Simulation summary

CsCl-type VMn by PET-OMat-S (machine-learned potential) => polycrystalline longitudinal sound velocity 7.114 km/s, transverse sound velocity vt of the polycrystalline aggregate 3.942 km/s, Debye temperature from elastic constants 573.5 K
rock-salt SnTe in Fm-3m by DFT-r2SCAN => polycrystalline longitudinal sound velocity 3.664 km/s, transverse sound velocity vt of the polycrystalline aggregate 2.202 km/s, Debye temperature from elastic constants 227.6 K [measured: longitudinal speed of sound = 3250 m/s, or 3.25 km/s (ultrasonic pulse echo), transverse speed of sound = 1750 m/s (ultrasonic pulse echo), Debye temperature = 139 K (high-temperature constant value)]
Cu3Au-type Pt3Ge by PET-OMAD-S (machine-learned potential) => polycrystalline longitudinal sound velocity 4.175 km/s, transverse sound velocity vt of the polycrystalline aggregate 1.843 km/s, Debye temperature from elastic constants 251.4 K
LiAg7 in Fm-3m, on the lattice of LiPt7 by PET-OMAD-S (machine-learned potential) => polycrystalline longitudinal sound velocity 4.798 km/s, transverse sound velocity vt of the polycrystalline aggregate 2.273 km/s, Debye temperature from elastic constants 311.9 K
cubic GaAlO3 in Pm-3m by MACE-MPA-0 (machine-learned potential) => polycrystalline longitudinal sound velocity 7.257 km/s, transverse sound velocity vt of the polycrystalline aggregate 3.921 km/s, Debye temperature from elastic constants 600.2 K
orthorhombic GaAl2BAs4 in Pmm2 by DFT-PBEsol => polycrystalline longitudinal sound velocity 5.732 km/s, transverse sound velocity vt of the polycrystalline aggregate 3.282 km/s, Debye temperature from elastic constants 397.5 K
zinc-blende HgTe by AM05 => polycrystalline longitudinal sound velocity 2.736 km/s, transverse sound velocity vt of the polycrystalline aggregate 1.365 km/s, Debye temperature from elastic constants 139.4 K [measured: longitudinal speed of sound = 2.76 km/s (298 K), Debye temperature = 147.5 K (calorimetric, limit T to 0 K)]
cubic spinel CdIn2O4 by PET-MAD-S 1.6 (machine-learned potential) => polycrystalline longitudinal sound velocity 5.401 km/s, transverse sound velocity vt of the polycrystalline aggregate 2.501 km/s, Debye temperature from elastic constants 349.1 K
CaZnO2 in R-3m by DFT-PBEsol => polycrystalline longitudinal sound velocity 6.322 km/s, transverse sound velocity vt of the polycrystalline aggregate 2.864 km/s, Debye temperature from elastic constants 426.9 K
cubic ordered Sc0.75Ga0.25N in Pm-3m by PET-OMAD-S (machine-learned potential) => polycrystalline longitudinal sound velocity 8.910 km/s, transverse sound velocity vt of the polycrystalline aggregate 5.510 km/s, Debye temperature from elastic constants 818.5 K
Sc3GaSi in Pm-3m by DFT-PBE => polycrystalline longitudinal sound velocity 5.954 km/s, transverse sound velocity vt of the polycrystalline aggregate 3.533 km/s, Debye temperature from elastic constants 401.1 K
cubic CsRbZrCl6 in F-43m by SevenNet-0 (machine-learned potential) => polycrystalline longitudinal sound velocity 2.125 km/s, transverse sound velocity vt of the polycrystalline aggregate 1.018 km/s, Debye temperature from elastic constants 106.0 K
rock-salt SnSe in Fm-3m by WC => polycrystalline longitudinal sound velocity 3.955 km/s, transverse sound velocity vt of the polycrystalline aggregate 2.250 km/s, Debye temperature from elastic constants 250.1 K [measured: SnSe (Pnma): transverse speed of sound = 1250 m/s, or 1.25 km/s (ultrasonic pulse echo); SnSe (orthorhombic Pnma): Debye temperature = 206 K (single crystal, calorimetric, heat capacity); SnSe (α, Pnma): longitudinal speed of sound = 2717 m/s]
cubic Sn2Cu in Fm-3m by DFT-PBEsol => polycrystalline longitudinal sound velocity 3.431 km/s, transverse sound velocity vt of the polycrystalline aggregate 1.281 km/s, Debye temperature from elastic constants 155.0 K
Mo3Ag in Pm-3n by PET-OMat-S (machine-learned potential) => polycrystalline longitudinal sound velocity 5.084 km/s, transverse sound velocity vt of the polycrystalline aggregate 2.017 km/s, Debye temperature from elastic constants 269.9 K
cubic La3MnBr3 in Pm-3m by PET-OMat-S (machine-learned potential) (remark: not the ground state) => polycrystalline longitudinal sound velocity 3.575 km/s, transverse sound velocity vt of the polycrystalline aggregate 1.954 km/s, Debye temperature from elastic constants 204.6 K